Measurements on SiO2 (P42/mnm) find an optical gap of 8.75 eV (single crystal, 290 K, optical absorption threshold). HSEsol gives rutile-type SiO2 a theoretical largest energy gap near the Fermi level of 7.455 eV and a theoretical energy gap between occupied and unoccupied states of 7.455 eV.
optB88-vdW gives a neutral Al-on-P antisite (next to 3 Al and 1 Ga) in Ga3Al2P4As in Imm2 (30-atom cell) (remark: doubtful: the moment doesn't fit the electron count, so bands are partly filled on this k-mesh) a theoretical largest energy gap near the Fermi level of 0.716 eV and a theoretical energy gap between occupied and unoccupied states of 0.000 eV.
In experiments on undoped InGaO3 (β-Ga2O3 type, C2/m), the band gap is 3.3 eV (approximate). r²SCAN predicts that the neutral Li interstitial in beta-InGaO3 (30 atoms per supercell) has a theoretical largest energy gap near the Fermi level of 2.282 eV and a theoretical energy gap between occupied and unoccupied states of 0.000 eV.
Measurements on undoped CdGa2O4 (Fd-3m) find a band gap of 3.5 eV (powder, diffuse reflectance). HSE06 predicts that a neutral Cd-on-Ga antisite in spinel CdGa2O4 in Fd-3m (28 atoms per supercell) (remark: doubtful: the moment doesn't fit the electron count, so bands are partly filled on this k-mesh) has a theoretical largest energy gap near the Fermi level of 2.192 eV, a theoretical energy gap between occupied and unoccupied states of 0.000 eV, a net magnetic moment of the simulation cell (spin only) of 0.500 μ_B and a maximum spin magnetic moment on a single atom of 0.119 μ_B.
HSE03 predicts that an In dopant on a Sn site (site 2 of 2) in HgZn2Sn3P6 in P-4m2 (1 out of 6) has a theoretical largest energy gap near the Fermi level of 0.591 eV and a theoretical energy gap between occupied and unoccupied states of 0.000 eV.
HSE06@PBE predicts that ordered Ga0.5Al0.5Sb in Cm has a theoretical largest energy gap near the Fermi level of 1.060 eV and a theoretical energy gap between occupied and unoccupied states of 1.060 eV.
r²SCAN predicts that a neutral missing Al atom (site 2 of 3) in LuAl3O6 in R3 (40 atoms per supercell) has a theoretical largest energy gap near the Fermi level of 5.368 eV and a theoretical energy gap between occupied and unoccupied states of 0.000 eV.
As measured, undoped RbI (rocksalt, Fm-3m) has a band gap of 6.0 eV (80 K, direct, Γ15(3/2)-Γ1 interband threshold, optical absorption). HSE06 gives the neutral Cu interstitial in NaCl-type RbI (32 atoms per supercell) a theoretical largest energy gap near the Fermi level of 2.837 eV, a theoretical energy gap between occupied and unoccupied states of 0.847 eV, a net magnetic moment of the simulation cell (spin only) of 1 μ_B and a maximum spin magnetic moment on a single atom of 0.242 μ_B.
In experiments on CoSbS (Pbca), the band gap is 0.69 eV (undoped, from high-temperature resistivity, Arrhenius fit of resistivity). B3LYP gives CoSbS in P213 a theoretical largest energy gap near the Fermi level of 2.009 eV and a theoretical energy gap between occupied and unoccupied states of 2.009 eV.
In experiments on undoped ZnLa2TiO6 (P21/c), the band gap is 3.9 eV (powder, diffuse reflectance). HSE06 gives a neutral Zn-on-La antisite in ZnLa2TiO6 in R-3 (30 atoms per supercell) a theoretical largest energy gap near the Fermi level of 4.194 eV, a theoretical energy gap between occupied and unoccupied states of 0.086 eV and a maximum spin magnetic moment on a single atom of 0.089 μ_B.
Measurements on LiTaO3 (R3c) find a band gap of 4.5 eV (UV absorption edge). HSE06@PBE predicts that ferroelectric LiTaO3 has a theoretical largest energy gap near the Fermi level of 5.674 eV and a theoretical energy gap between occupied and unoccupied states of 5.674 eV.
In the lab, undoped Li3N (P6/mmm) shows a band gap of 2.2 eV (300 K). SCAN gives a neutral Li-on-N antisite in β-Li3N (24 atoms per supercell) (remark: doubtful) a theoretical largest energy gap near the Fermi level of 0.871 eV.
SCAN gives Be2GeSiAs4 in I-4 a theoretical largest energy gap near the Fermi level of 0.785 eV and a theoretical energy gap between occupied and unoccupied states of 0.785 eV.
LDA gives ordered Ge0.1Si0.9 in I-4 a theoretical largest energy gap near the Fermi level of 0.552 eV and a theoretical energy gap between occupied and unoccupied states of 0.552 eV.
PBEsol gives Zn substituting for Al (site 2 of 4) in InAl4As4Sb in Imm2 (1 in 12) a theoretical largest energy gap near the Fermi level of 0.945 eV and a theoretical energy gap between occupied and unoccupied states of 0.000 eV.
Measurements on CaSnO3 (R-3) find a band gap of 4.4 eV (powder, optical absorption). r2SCAN+rVV10 gives CaSnO3 in R-3 a theoretical largest energy gap near the Fermi level of 3.699 eV and a theoretical energy gap between occupied and unoccupied states of 3.699 eV.